* face-centered cubic Ag: PET-OMAD-S (machine-learned potential) volume 16.6 Å³ per atom [lab value: volume = 17.06 Å³/atom (diffraction)]
* YLaMgO4 [I4mm], external pressure of 4 GPa: MS2 calculated band gap 2.98 eV